We ran HSE06 on Sr4As2ClBr (P-1) and found that its electron band mass is 0.39 m_e. When InAl2GaP3Sb (Imm2) is calculated with PBEsol, the electron band mass is 0.17 m_e. When beta-FeSi2 ((010)-plane biaxial strain: -2%) is calculated with HSE06 (remark: doubtful: two programs disagree under PBEsol), the electron band mass is 2.49 m_e. We ran rVV10 on C12H10Cl2HgN2O4 (P-1) and found that its electron band mass is 5.46 m_e. We ran PBEsol on wurtzite InP (shear strain of +0.75% between the [0001] and [1-100] directions) and found that its electron band mass is 0.05 m_e. Experimentally, InP (P63mc) has an electron mass of 0.078 m_e (nanostructure, along c, magneto-photoluminescence up to 29 T). When LiMgFeO3 (Imm2) ([001] axis strained uniaxially by +0.75%) is calculated with PBEsol (remark: doubtful: it relaxed to a cell whose proportions differ from the given one's by over 8%), the electron band mass is 2.76 m_e. When Sr2SiGeH12 (R-3m) (+1.2% biaxial strain in the (0001) plane) is calculated with GLLB-SC, the electron band mass is 0.36 m_e. When C38H22 (P21/c) (at 2 GPa) is calculated with r2SCAN+D3(BJ) (remark: doubtful: two programs disagree under rVV10), the electron band mass is 2.68 m_e. We ran r2SCAN+D3(BJ) on SeO3 (P-421c) (at 2 GPa) and found that its electron band mass is 0.59 m_e. We ran HSE12 on MgAgP (P4/nmm) and found that its electron band mass is 0.05 m_e. When Lu2Si2O7 (C2/m) (+1.12% shear strain between [001] and [010]) is calculated with PBEsol, the electron band mass is 0.46 m_e. We ran HISS on C4H6N4O3S2 (P-1) (at 1 GPa) (remark: doubtful) and found that its electron band mass is 2.47 m_e. When BaYAlO4 (Imma) is calculated with r2SCAN, the electron band mass is 0.56 m_e. When C6H14N2 (P21/c) (+2.25% biaxial strain parallel to (001), zero out-of-plane strain) is calculated with rVV10, the electron band mass is 1.33 m_e. We ran rSCAN on K3AlF6 (I4/mmm) and found that its electron band mass is 0.60 m_e. When face-centered cubic Rn is calculated with r2SCAN+D3(BJ), the electron band mass is 0.32 m_e.